Computed values

At the PET-OMat-S (machine-learned potential) level, Fe2Co3MnNi2 [Pmmm] shows a ΔH_f of 0.01 eV per atom.
At the LDA level, spinel Mg₂GeO₄ (+2% (110) biaxial strain) shows a volume per atom of 10.2 Å³/atom. Experiment gives unstrained Mg2GeO4 (Fd-3m) a volume of 10.01 Å³/atom (diffraction).
According to LDA, rhombohedral Sn₅C₄Ge [R3m, No. 160] has a volume per atom of 17.1 Å³/atom.
According to vdW-DF-cx, GaB3N2P2 [P-6m2] has a m_e* of 0.36 m₀.
At the PBEsol level, orthorhombic MnPC [Pmm2, No. 25] shows a N(E) within ~0.2 eV of E_F of 0.535 states/eV per atom, a spin polarization near the Fermi level of -39.07 % and a largest atomic spin magnetic moment of 3.093 Bohr magnetons.
According to PBE, monoclinic H₄MgO₂Cl₂ [C2/m, No. 12] has a calculated lowest direct band-gap energy E_dir of 5.437 eV.
At the PBE level, cubic EuTiO₃ (uniaxial strain ε = -1% along [110]) shows a largest atomic spin magnetic moment of 6.495 Bohr magnetons, a strain energy E_s of 1.012 meV per atom and a σ_uniaxial (tensile > 0) of -2.463 GPa.
According to PBE, monoclinic Si₇C₄Ge₃ [Cm, No. 8] (uniaxial strain ε = +3% along [001]) has a calculated bandgap energy of 0.00 eV.
According to r2SCAN, tetragonal Lu₃Mn₂O₇ [I4/mmm, No. 139] has a largest atomic spin magnetic moment of 4.040 Bohr magnetons.
According to B3LYP, trigonal CuInSe₂ [P3m1, No. 156] (remark: doubtful: the k-mesh, or the interpolation on it, may be too coarse) has a calculated bandgap energy of 0.44 eV. Experiment gives CuInSe2 (chalcopyrite, I-42d) a band gap of 1.01 eV (300 K).
According to PBE, cubic Cs₂PtCl₆ [Fm3̄m, No. 225] (uniaxial strain ε = +1.5% along [001]) has a strain energy E_s of 0.250 meV per atom and a σ_uniaxial (tensile > 0) of 0.163 GPa.
At the PET-OMat-S (machine-learned potential) level, cubic Ir₃CdN [Pm3̄m, No. 221] shows a longitudinal sound velocity v_l (polycrystalline) of 4.417 km s⁻¹, a transverse sound velocity v_t of the polycrystalline aggregate of 1.987 km s⁻¹ and a Debye temperature from elastic constants of 274.9 K.